DFT results

When Pb2ThXeO4 (space group P4/mmm) is calculated with r²SCAN+rVV10, the mass per unit volume is 7.77 g/cm³, the energy relative to competing phases is 50 meV per atom and the E_coh per atom is 5.20 eV per atom. When silver subfluoride (space group P-4m2) is calculated with HSE06, the mass per unit volume is 7.85 g/cm³ and the energy relative to competing phases is 51 meV per atom. In the lab, Ag2F (P-3m1) shows a density of 8.57 g/cm³. When the (111) face of La3Mg (space group Pm-3m) is calculated with r2SCAN, the surface energy is 0.77 J m-2. We ran PBE on Li12Cu5Al3 (space group Pmm2) and found that its mass per unit volume is 2.56 g/cm³, its energy relative to competing phases is 12 meV per atom, its E_coh per atom is 2.48 eV per atom and its total density of states (TDOS) at EF is 0.37 per eV per atom. We ran r²SCAN+rVV10 on cinnabar-type mercuric oxide and found that its volume is 16.0 Å³ per atom. In the lab, HgO (Imm2) shows a volume of 16.13 Å³/atom (diffraction). We ran a learned potential, on a structure that the potential relaxed and DFT didn't on Nb2NiSi2 (space group P4/mbm) and found that its V_MLIP (MLIP-relaxed geometry, not DFT-relaxed) is 14.24 Å³ per atom, its formation energy from a machine-learning potential on its own relaxed structure without DFT relaxation is -0.543 eV per atom and its MLIP energy above competing phases (MLIP-relaxed structure, no DFT relaxation) is 173 meV per atom. When MgMn2Cl6 (space group Pnnm) is calculated with r²SCAN+U, the mass per unit volume is 2.86 g/cm³ and the energy relative to competing phases is 20 meV per atom. When UTiO4 (space group C2/c) is calculated with r2SCAN, the mass per unit volume is 7.97 g/cm³, the energy relative to competing phases is 29 meV per atom and the E_coh per atom is 7.07 eV per atom. When 3R-niobium disulfide (space group R3m) is calculated with r2SCAN (remark: the magnetic order is undecided), the magnetization M is 0.28 μB per atom. We ran PBEsol+DMFT at 600 K with a fixed double counting on Mn2NiAuSb2 (space group P-4m2) (double counting: fixed, kelvin: 600) and found that its minimum of the magnetic-ion character at the VBM and at the CBM (DMFT, 0 if gapless or if the gap is set by a wide band) is 0.0 %. We ran HSE06 on irarsite (IrAsS) (space group P213) and found that its computed band gap is 2.38 eV. We ran PBE on Co7Ni (space group Im-3m) and found that its mass per unit volume is 8.81 g/cm³, its energy relative to competing phases is 105 meV per atom, its E_coh per atom is 4.90 eV per atom and its total density of states (TDOS) at EF is 1.15 per eV per atom.